Computed values

InP/InAs (anion first, ε = −1% in InAs) by r2SCAN (remark: positive if it keeps its carrier in the second material) => valence band offset 0.213 eV, conduction band offset 0.563 eV
Cl₂Pb (space group P-3m1) by HSE06+D3 => volume 30.2 Å³ per atom [observed: Cl2Pb (Pnma): volume 25.91 Å³/atom (diffraction)]
BaLu₂Rh₆ (space group P-3m1) by GGA-PBE => net magnetic moment 0.00 μB per atom
HInSiSr (space group P-3m1) by HSE => calculated least direct gap 1.19 eV